Simulation summary

crystal & symmetry & system & theory & remark & volume per atom [Å^3/atom] & experiment \\
\hline
Ba$_3$OS$_2$ & P$\bar{3}$m1 & - & MACE-MPA-0 (machine-learned potential) & - & 29.5 & - \\
La$_2$O$_{12}$Ta$_2$Y$_3$ & C2/m & - & HSE06 & - & 14.2 & - \\
AlRu$_2$Si & Fm$\bar{3}$m & - & PET-OMat-S (machine-learned potential) & - & 12.9 & - \\
Sc2TiN & Immm & - & r2SCAN & - & 17.0 & - \\
As$_4$Ga$_6$PSb & P3m1 & - & rSCAN & - & 23.4 & - \\
AgAu$_5$ & P2/m & - & r2SCAN+D3(BJ) & - & 17.2 & - \\
Au$_3$Pt & P$\bar{6}$m2 & - & optPBE-vdW & - & 17.6 & - \\
ordered Hg$_{0.25}$Zn$_{0.75}$S$_{0.75}$Se$_{0.25}$ & P3m1 & - & LDA & - & 20.9 & - \\
Ba$_2$BiF$_2$SbZn$_2$ & P4mm & - & r2SCAN+rVV10+SOC & - & 24.1 & - \\
V6WO12 & R-3 & - & PBEsol & - & 9.9 & - \\
RuSi$_2$Ti$_2$ & C2/m & - & PET-MAD-S 1.6 (machine-learned potential) & - & 14.5 & - \\
Al$_2$As$_3$In$_4$Sb$_3$ & P3m1 & - & PBEsol & - & 29.4 & - \\
calcium difluoride (CaF$_2$) & Fm$\bar{3}$m & ε_[110] = +1.5%, uniaxial & PET-OMat-S (machine-learned potential) & - & 14.1 & unstrained CaF2 (Fm-3m): volume 13.50 Å³/atom (100 K, diffraction) \\
ZrN & P-62m & +1.2% biaxial strain in the (0001) plane & r2SCAN & - & 13.4 & unstrained ZrN (Fm-3m): volume 11.99 Å³/atom (diffraction) \\
Mo6Sn2O & Fm-3m & - & r2SCAN & - & 15.6 & - \\
Al$_6$AuBa & P4/mmm & - & PET-OMAD-S (machine-learned potential) & - & 20.9 & - \\
Hf$_2$S$_6$Sn & P$\bar{3}$m1 & at a pressure of 1 GPa & rVV10 & - & 22.4 & - \\
ordered Sn$_{0.3}$Si$_{0.7}$ & I$\bar{4}$m2 & (001) biaxial strain, ε = -1.5% & r2SCAN & - & 23.6 & - \\
ordered Hf$_{0.5}$Zr$_{0.25}$Ti$_{0.25}$N & Pmmm & - & SevenNet-l3i5 (machine-learned potential) & - & 11.3 & - \\
FrCsPb2F6 & Fm-3m & -1.6% biaxial strain in the (111) plane & PBEsol & - & 22.2 & - \\
CaLi2 & Fd-3m & - & r2SCAN & - & 28.5 & volume 28.94 Å³/atom (diffraction) \\
ordered Sn$_{0.75}$Ge$_{0.25}$S$_{0.5}$Se$_{1.5}$ & P3m1 & ε_[1$\bar{1}$00] = -1.2%, uniaxial & r2SCAN+D3(BJ)-ATM & - & 24.7 & - \\
CuPt$_3$Y$_2$ & R$\bar{3}$m & - & MACE-MPA-0 (machine-learned potential) & - & 18.4 & - \\
AtClH$_8$N$_2$ & F$\bar{4}$3m & at a pressure of 1.5 GPa & PBEsol & - & 11.0 & - \\
ordered Hg$_{0.75}$Zn$_{0.25}$Te & R3m & - & vdW-DF-cx & - & 33.3 & - \\
scheelite-type barium molybdate(VI) & I4$_1$/a & - & PET-OMAD-S (machine-learned potential) & - & 16.5 & volume 16.67 Å³/atom (298 K, diffraction) \\
AgPdTi$_4$ & Cmmm & - & EAM (force field) & doubtful: it relaxed to a cell whose proportions differ from the given one's by over 8% & 17.5 & - \\
bismuth vanadium tetraoxide (BiVO$_4$) & C2 & - & r2SCAN & - & 15.3 & BiVO4 (Pbcn): volume 13.46 Å³/atom (diffraction) \\
GaGeMn & P4/nmm & (100) biaxial strain, ε = -2.4% & HISS & doubtful & 17.0 & - \\
Sb$_2$Se$_2$Te & R3m & - & r2SCAN+rVV10 & - & 28.9 & volume 28.79 Å³/atom (diffraction) \\
AuIn$_2$ & I4/mcm & - & r2SCAN & - & 22.2 & AuIn2 (Fm-3m): volume 22.91 Å³/atom (diffraction) \\
tantalum digermanide (TaGe$_2$) & I4/mmm & - & r2SCAN & - & 16.1 & TaGe2 (P6222): volume 15.79 Å³/atom (diffraction) \\